First-principles data

Formula & Symmetry & Theory & Isotropic shear modulus [GPa] & Isotropic Young's modulus [GPa] & Isotropic Poisson's ratio & Elastic constant C11 [GPa] & Elastic constant C12 [GPa] & Elastic constant C13 [GPa] & measured \\
\hline
TbVO4 & I41/amd & BEEF-vdW & 48.4 & 128 & 0.321 & 219 & 39.8 & 72.8 & C11 = 240 GPa, C12 = 55 GPa \\